compound, symmetry, case, functional, remark, result, lab value
Rb2NaNiF6, Fm-3m, "(110) surface, 11.8 Å film", r2SCAN, -, density of states within about 0.2 eV of the Fermi level 0.270 states/eV per atom; spin polarisation near the Fermi level -0.44 %, -
Ta2RuFe3, "P63/mmc, #194", "(10-10)-oriented surface, thickness t = 12.4 Å", MACE-MPA-0 (machine-learned potential), -, surface energy 2.5 J/m2, -
chalcopyrite zinc germanium diarsenide, "I-42d, #122", "nickel substituting for zinc, 10% Ni doping", HSE06, "doubtful: the cells may be in different spin or electronic states, so their differences needn't come from the stated change", calculated widest gap near the Fermi level 0.874 eV; calculated gap between filled and empty levels 0.000 eV; net spin moment of the cell 0.500 μB; largest spin moment on one atom 0.747 μB, undoped ZnGeAs2 (I-42d): band gap 1.15 eV
Ti2Rh, "I4/mmm, #139", "(001)-oriented surface, thickness t = 14.5 Å", HSEsol, -, calculated band gap 0.0 eV, "bulk Ti2Rh (phase not stated): band gap 0 eV (a metal, no gap)"
beta-divanadium pentoxide, "P21/m, #11", "selenium substituting for vanadium (4-fold site), 1 of 8 replaced", rVV10, -, net spin moment of the cell 1 μB; largest spin moment on one atom 0.126 μB, -
Na5HCl4, I4/mmm, "(100) surface, 3.9 Å film", HISS, -, calculated smallest direct gap 5.493 eV, -
Mg2IrZn2, "C2/c, #15", -, PET-OMAD-S (machine-learned potential), -, lowest optical phonon at the zone centre (negative if imaginary) 90.74 cm⁻¹, -
In5Ga3P4As4, "Cm, #8", -, r2SCAN, -, mean electron mass 0.06 m_e, -
AgGa2AsSeS, "C2221, #20", -, r2SCAN, -, mean electron mass 0.09 m_e, -
TiPdTe4, P-3m1, "Sn substituting for Ti, 1 in 4", r²SCAN+rVV10, -, density of states within about 0.4 eV of the Fermi level 0.385 states/eV per atom, -
BeZnTe2, Cm, -, HSE06, -, volume 25 Å³/atom, -
Ti2Bi, "I4/mmm, #139", -, PBEsol, -, volume 20 Å³/atom, -
magnesium telluride, "R-3m, #166", "ultrathin sheet, thickness 1 layer", evGW0@r²SCAN, -, calculated band gap 5.2 eV, bulk MgTe (F-43m): band gap 3.67 eV (2 K)
ZrTi3V2C6, C2/m, "(110) surface, 8.7 Å film", r²SCAN+D3(BJ)-ATM+SOC, -, density of states within about 0.2 eV of the Fermi level 0.350 states/eV per atom, -
CoAgCu5, R3m, "(11-20) surface, 5.2 Å film", r2SCAN, -, mean distance to the nearest neighbour 2.441 Å; distance between the film's outermost nuclei 4.489 Å; shortest distance between two atoms 2.285 Å, -
Cr6FeCoB4, Amm2, -, MACE-MPA-0 (machine-learned potential), -, energy of formation -0.3 eV/atom, -